According to optB88-vdW, 1T-HfSe2 (+1.6% biaxial strain parallel to (0001)) has a calculated minimum direct band gap of 1.338 eV. In the lab, unstrained HfSe2 (1T, P-3m1) shows a smallest direct gap of 2.02 eV (reflectivity). According to GGA-PBE, NbCuO3 (space group R-3c, rhombohedral) (-1% biaxial strain parallel to (0001)) has a calculated electronic band gap of 0.33 eV. Experiment gives unstrained NbCuO3 (C2/m) a band gap of 2.0 eV. At the GGA-PBE level, PtFeLaGe2 (space group I-4m2, tetragonal) (+1.5% biaxial strain parallel to (001)) shows an atomic volume of 19.4 Å^3/atom. According to r²SCAN, NbTi2ZrHfN5 (space group Imm2, orthorhombic) (ε_[010] = +1%, uniaxial) has an atomic volume of 10.8 Å^3/atom.